Simulation summary

formula & space group & case & theory & average volume per atom [Å³ per atom] & experiment \\
\hline
Au5Al3 & Cmmm & - & HSE & 16.5 & - \\
Y2HfZrZn12 & P-6m2 & - & r²SCAN & 16.9 & - \\
Pb3Sn3S2Se4 & P-3m1 & - & GGA-PBEsol & 26.3 & - \\
Sc7Ge2Te2 & Imm2 & +1.5% uniaxial strain along [001] & PET-MAD-S 1.6 (machine-learned potential) & 22.5 & - \\
Ni5Co2Sn & I4/mmm & under an applied pressure of 2.5 GPa & MACE-MPA-0 (machine-learned potential) & 11.8 & - \\
HfTi2C2 & P3m1 & under an applied pressure of 2.5 GPa & GGA-PBEsol & 12.8 & - \\
MgZnSe2 & R3m & +2.4% (10-10) biaxial strain & PET-MAD-S 1.6+D3(BJ) (machine-learned potential) & 24.7 & - \\
PbSn4O9 & C2 & - & MACE-MPA-0 (machine-learned potential) & 16.1 & - \\
Pb5CdS6 & P-3m1 & under an applied pressure of 2 GPa & GGA-PBEsol & 23.9 & - \\
Mg2ZnBN3 & P63/mmc & -1.5% (0001) biaxial strain & PET-OMat-S (machine-learned potential) & 12.1 & - \\
cubic BaTiO3 & Pm-3m & -2.4% (001) biaxial strain & rigid-ion Morse (force field) & 12.6 & unstrained BaTiO3 (Pm-3m): volume = 13.61 Å³/atom (diffraction) \\
AgAuTl2Te8 & P-1 & - & HISS & 32.0 & - \\
In3Ga3PSb5 & Pmm2 & -1.2% biaxial strain in the (001) plane & r²SCAN & 25.0 & - \\
GaAl4PAs4 & Imm2 & - & GGA-PBEsol & 22.4 & - \\
CoPtIr2Ge2Si6 & Pm & -1% (001) biaxial strain & GGA-PBEsol & 15.1 & - \\
NbZr2Ru4Ge2Si2 & Immm & - & r²SCAN & 15.7 & - \\